DFT results

At the SevenNet-l3i5 (machine-learned potential) level, ZnMgSe2 (#166) (ε_biax = +2% in the (0001) plane) shows a volume of 21 Å³/atom.
At the PET-OMAD-S (machine-learned potential) level, TaKS3 (#221) shows a volume of 22 Å³/atom.
According to LDA, α-aluminum trifluoride (#167) (at 10 gigapascals) has a volume of 9 Å³/atom. As measured, AlF3 (R-3c) at ambient pressure has a volume of 10.90 Å³/atom (diffraction).
According to PBEsol, Cs4I3Cl (Im-3m) has a volume of 43 Å³/atom.
At the PET-OMAD-S (machine-learned potential) level, D019 trititanium aluminide (at 1.5 gigapascals) shows a volume of 16 Å³/atom. In the lab, Ti3Al (P63/mmc) at ambient pressure shows a volume of 16.72 Å³/atom (300 K, diffraction).
According to PET-OMat-S (machine-learned potential), B11 CuTi has a volume of 14 Å³/atom. Experiment gives CuTi (P4/nmm) a volume of 14.22 Å³/atom (diffraction).
According to r²SCAN, fcc gold (ε_biax = -1% in the (001) plane) has a volume of 17 Å³/atom. In the lab, unstrained Au (Fm-3m) shows a volume of 16.96 Å³/atom (diffraction).
According to PBEsol, Li8TeO3 (Pm-3m) has a volume of 11 Å³/atom.
At the LDA level, ZnTe (F-43m) (at 2 GPa) shows a volume of 26 Å³/atom. In experiments on ZnTe (F-43m) at ambient pressure, the volume is 28.08 Å³/atom (diffraction).
At the r²SCAN level, MoWN (#160) shows a volume of 12 Å³/atom.
According to PET-OMAD-S (machine-learned potential), WSn3O8 (#71) has a volume of 12 Å³/atom.
At the r²SCAN level, CuIrTa2 (#139) shows a volume of 15 Å³/atom.
According to PBE, tetragonal LaC2 (I4/mmm) (at 4 GPa) has a volume of 16 Å³/atom. Measurements on LaC2 (I4/mmm) at ambient pressure find a volume of 16.95 Å³/atom (diffraction).
At the PBE level, γ-vanadium dihydride shows a volume of 6 Å³/atom. In experiments on it, the volume is 6.49 Å³/atom (diffraction).
At the PET-OMAD-S (machine-learned potential) level, C (Fd-3m) (at 3 GPa) shows a volume of 6 Å³/atom. As measured, C (Fd-3m) at ambient pressure has a volume of 5.67 Å³/atom (323 K, diffraction).
At the PBEsol level, rock-salt scandium monoantimonide shows a volume of 25 Å³/atom. As measured, ScSb (Fm-3m) has a volume of 24.87 Å³/atom (diffraction).